r2SCAN, of the electrons alone, at long wavelengths predicts that ZnHfF$_{6}$ in P4$_{2}$/m has a refractive index of 1.619 and a birefringence of 0.005.
HSE06 predicts that Ba(N$_{3}$)Cl in P2$_{1}$/m has a calculated least direct gap of 5.59 eV, a density of 3.62 g/cm³ and an energy above competing phases of 52 meV/atom.
HSE06 gives potassium zirconium fluoride (K$_{2}$ZrF$_{6}$) in P$\bar{6}$2m a calculated band gap of 8.9 eV.
r2SCAN+rVV10 gives CsSnBrCl$_{2}$ in P4/mbm a mean electron effective mass of 0.17 m_e.
r²SCAN gives ScWTcRu in F$\bar{4}$3m a density of 11.50 g/cm³, a cohesive energy of 6.48 eV/atom and a states at Fermi level of 0.207 per eV per atom.
r2SCAN+rVV10 gives LiScPtSn in F$\bar{4}$3m a density-of-states mass of the electrons of 4.22 mₑ, an electron mass in the lightest direction of 1.45 mₑ, an electron mass in the heaviest direction of 1.45 mₑ, an electrons' distance to the next band at their edge of 0.87 eV, a density-of-states mass of the holes of 2.20 mₑ and a hole mass in the lightest direction of 0.35 mₑ.
r2SCAN+rVV10 predicts that TlLaP2Se6 in P21/c has a formation energy of -0.8 eV/atom.
r²SCAN predicts that RhIr$_{3}$B in P3m1 has a volume of 13 Å³/atom.
r²SCAN predicts that InAlW$_{2}$O$_{8}$ in P$\bar{3}$m1 has a net magnetic moment of 0.0 μB/atom.
r2SCAN+rVV10 gives bromine(I) chloride (BrCl) in C2/m a volume of 28 Å³/atom.
Measurements on BaGa2SiS6 (alloy, R3) find a band gap of 3.75 eV. HSE06 predicts that BaGa$_{2}$SiS$_{6}$ in P1 has a calculated least direct gap of 3.89 eV.
r²SCAN gives Rh$_{6}$BeAs$_{4}$ in P$\bar{6}$m2 a formation energy of -0.5 eV/atom.
HSE06+D3 predicts that YScCCl2 in P3m1 has a calculated band gap of 1.6 eV.
r2SCAN+rVV10 gives KTa2S4 in Pmm2 a formation energy of -1.4 eV/atom.
Experiment gives LaOBr (tetragonal layered, P4/nmm) a static permittivity of 9 (nanostructure, along c, 300 K, Dirac point shift in dual-gated graphene field-effect devices). PBEsol gives LaOBr in P4/nmm a static dielectric constant of 15.
r²SCAN gives ThZn2Al2 in I4/mmm a resistivity at 300 K of a square wire 8 nm wide in r2SCAN of 50.9 μΩ cm.
r²SCAN gives YPt2 in Cmcm a spin polarisation of the current, negative for the minority spin of 0.0 %.
DD-r2SCANH gives NaMgCl3 in R3c an excess of the least direct gap over the band gap by DD-r2SCANH of 0.00 eV.
r²SCAN predicts that TbNi2As2 in P4/nmm has a formation energy of -0.9 eV/atom.
r²SCAN gives TcH$_{2}$ in Fm$\bar{3}$m a volume of 7 Å³/atom.
r²SCAN predicts that MgRh$_{2}$O$_{4}$ in Pnma (spin-paired calculation) has a formation energy of -1.4 eV/atom.
As measured, PbClF (matlockite, P4/nmm) has a density of 7.05 g/cm³. r2SCAN+rVV10 gives lead chloride fluoride (PbClF) in P31m a density of 7.15 g/cm³, an energy above competing phases of 76 meV/atom and a cohesive energy of 3.78 eV/atom.
r²SCAN predicts that HgPtSeS in P2$_{1}$ has an electronic permittivity of 11.17.
phonons at Γ and the response to a field (r2SCAN+rVV10) predicts that aurous chloride (AuCl) in Cmme (temperature: 300, carriers: holes, doping: 19) has a static permittivity, as AMSET was given it of 5.8 and a polar phonon's effective energy of 19 meV.
HSE06 gives Ac(HF$_{2}$)$_{3}$ in Pm$\bar{3}$ a volume of 11 Å³/atom.
r²SCAN gives K$_{3}$Lu(BO$_{3}$)$_{2}$ in Pnma a volume of 14 Å³/atom.
r2SCAN+rVV10 gives LaCu$_{2}$ in P6/mmm a density of 7.26 g/cm³, an energy above competing phases of -29 meV/atom, a cohesive energy of 4.34 eV/atom and a states at Fermi level of 0.57 per eV per atom.
PBEsol predicts that Ti$_{2}$Nb$_{2}$Tc in C2/m has a net magnetic moment of 0.0 μB/atom.
r²SCAN predicts that zirconium trihydride (ZrH$_{3}$) in Pm$\bar{3}$n has a volume of 7 Å³/atom.
derived from HSE06 and from r2SCAN's bands fitted to HSE06's (with spin-orbit coupling) gives ordered Hg$_{0.25}$Zn$_{0.75}$Te in I$\bar{4}$2m (temperature: 300, bands: hse06, carriers: electrons, doping: 19) a calculated band gap with spin-orbit coupling of 1.35 eV.
r2SCAN+rVV10 predicts that SiOI$_{2}$ in C2 has a density of 3.72 g/cm³, an energy above competing phases of 61 meV/atom and a cohesive energy of 3.98 eV/atom.
r²SCAN predicts that Ti$_{2}$Sb in I4/mmm has a volume of 19 Å³/atom.